Crystal & Symmetry & Functional & Remark & Result & experiment \\
\hline
YAu2Ga2 & I4/mmm & r²SCAN & - & elastic stiffness constant C$_{11}$ 113 GPa; elastic stiffness constant C$_{12}$ 102 GPa; elastic stiffness constant C$_{13}$ 98.8 GPa; elastic stiffness constant C$_{33}$ 149 GPa; elastic stiffness constant C$_{44}$ 36.5 GPa; elastic stiffness constant C$_{66}$ 41.5 GPa & - \\
BaSnN$_{2}$ & I-42d, tetragonal & r²SCAN & - & Sn–N nearest-neighbor distance 2.08 Å; Ba–N nearest-neighbor distance 2.75 Å & - \\
ordered Ga$_{0.5}$Al$_{0.5}$P & P-4m2, tetragonal & r2SCAN + spin-orbit coupling & - & spin-orbit splitting energy Δ$_{0}$ of the valence band 0.070 eV; spin-splitting energy ΔE (VB) 0.00 meV; spin-orbit-induced spin splitting in the conduction band 3 meV & - \\
C40 CrSi2 & P6222 & r²SCAN & - & band gap pressure coefficient 2.0 meV/GPa; computed volumetric deformation potential of the energy gap -0.43 eV; computed direct-gap volume deformation potential a$_{V}$ -1.20 eV; K 216 GPa & bulk modulus = 172 GPa (single crystal) \\
K$_{2}$CaP$_{4}$O$_{12}$ & I-4, tetragonal & r2SCAN shifted to the HSE06 gap & - & n(0) 1.56; high-frequency dielectric constant 2.43; optical constant n at 589 nm 1.57; long-wavelength birefringence 0.009; birefringence Δn at 589 nm 0.009; Abbe number 82 & - \\
Zr3Zn2O & P4132 & r²SCAN & - & N_4d(E$_{F}$) of Zr in states/(eV·Zr atom) 1.10; N_3d(E$_{F}$) of Zn in states/(eV·Zn atom) 0.022; N_2p(E$_{F}$) of O in states/(eV·O atom) 0.075 & - \\
SrCdP$_{4}$O$_{12}$ & P2$_{1}$/c, monoclinic & r²SCAN & - & effective mass of holes in the b direction 28 m0; hole effective mass at 8 degrees from the direction perpendicular to the ab plane 47 m0 & - \\
LaPuBr5 & P21/m & r2SCAN+rVV10 & - & net magnetic moment μ 0.86 μB/atom & - \\
Cs$_{3}$HoEr$_{2}$S$_{6}$ & C2/m, monoclinic & r2SCAN+rVV10 & - & m*$_{DOS}$ (electrons) 1.1 m0; N$_{c}$ at 300 K 3e+19 per cm³; energy separation to the next conduction band 0.61 eV; hole effective mass m$_{p}$* 0.96 m0; hole density-of-states effective mass 1.9 m0; N$_{v}$ at 300 K 6.4e+19 per cm³ & - \\
Mn$_{2}$Ti$_{3}$Sn(PO$_{4}$)$_{6}$ & R3, rhombohedral & r2SCAN+U & - & average Bader volume per Mn atom 11.8 Å³; average Bader volume per Ti atom 7.6 Å³; average Bader volume per Sn atom 9.7 Å³; average Bader volume per P atom 2.8 Å³; average Bader volume per O atom 15.7 Å³ & - \\
HfMnFe$_{4}$ & F-43m, cubic & r2SCAN + spin-orbit coupling & - & spin magnetization μ₀M 1.67 T & - \\
Sc3AlO & P63/mmc & r²SCAN & - & saturation magnetisation μ_0M_s 0.16 T; spin polarization at E$_{F}$ -19 % & - \\
Rb$_{2}$NpPuBr$_{8}$ & P-1, triclinic & r2SCAN+rVV10 & - & net magnetic moment μ 0.00 μB/atom & - \\
Yb$_{3}$Ga$_{4}$Ge$_{6}$ & C2/m, monoclinic & r²SCAN & - & smallest germanium–germanium separation d$_{min}$ 2.47 Å; Ga–Ge nearest-neighbor distance 2.48 Å; Yb–Ge nearest-neighbor distance 2.90 Å; Yb–Ga nearest-neighbor distance 3.01 Å & - \\
Cu$_{3}$GaGe & Pmmn, orthorhombic & r²SCAN & - & average Bader volume per Cu atom 12.3 Å³; average Bader volume per Ga atom 13.8 Å³; average Bader volume per Ge atom 18.0 Å³ & - \\
TlFeBr$_{5}$ & P-1, triclinic & r2SCAN+U+rVV10 & - & computed lowest direct bandgap 1.69 eV; computed fundamental gap including spin–orbit effects 1.57 eV & - \\
CsErMnBr6 & P312 & HSE & 4f moments left out & largest sphere-integrated Mn moment magnitude 4.57 μ_B & - \\
Cs3MgMn2Cl9 & R3m & r2SCAN+U+rVV10 shifted to the HSE06 gap & - & direct optical absorption onset E$_{onset}$ at 1 μm⁻¹ 5.41 eV; computed absorption edge offset above E$_{g}$ 0.03 eV; direct optical absorption onset E$_{onset}$ at 10 μm⁻¹ 6.63 eV; optical absorption coefficient for vertical transitions at a wavelength of 589 nm 0.00 per μm; maximum theoretical PV efficiency for a 0.5-micrometer-thick absorber (direct absorption only) 0.0 % & - \\
Tl2USe2S2 & Immm & r2SCAN + spin-orbit coupling & - & spin-splitting energy ΔE (VB) 0.00 meV; valence-band linear Rashba/Dresselhaus spin-splitting coefficient 0.00 eV Å; spin-orbit-induced spin splitting in the conduction band 0.00 meV; conduction-band spin-splitting constant α 0.00 eV Å & - \\
BiHfSe & P3m1, trigonal & r2SCAN+rVV10 & - & average Bader volume per Bi atom 35.8 Å³; average Bader volume per Hf atom 15.4 Å³; average Bader volume per Se atom 29.4 Å³ & - \\
V$_{2}$WCr & Immm, orthorhombic & r²SCAN & - & average interband dielectric loss factor ε″ over the 800–2500 nm band 37 & - \\
MgNpBr$_{6}$ & C2/m, monoclinic & r2SCAN+rVV10 & - & Mg-site V$_{zz}$ 0.97 ×10²¹ V/m²; EFG asymmetry parameter η at the Mg site 0.03; modulus of the magnesium nuclear quadrupole coupling e²Qq/h 4.68 MHz; position of the highest-frequency peak in the magnesium NQR spectrum 1.40 MHz & - \\
NaGdRhH$_{6}$ & F-43m, cubic & r²SCAN & - & spectral reflectance R(λ) at 450 nm 9 %; spectral reflectance R(λ) at 550 nm 9 %; spectral reflectance R(λ) at 633 nm 21 %; spectral reflectance R(λ) at 650 nm 22 % & - \\
CaRu$_{2}$GaC & Cmcm, orthorhombic & r²SCAN & - & Ca-site V$_{zz}$ 0.72 ×10²¹ V/m²; EFG asymmetry parameter η at the Ca site 0.15; modulus of the calcium nuclear quadrupole coupling e²Qq/h 0.708 MHz; position of the highest-frequency peak in the calcium NQR spectrum 0.151 MHz; Ru-site V$_{zz}$ 4.23 ×10²¹ V/m²; EFG asymmetry parameter η at the Ru site 0.60 & - \\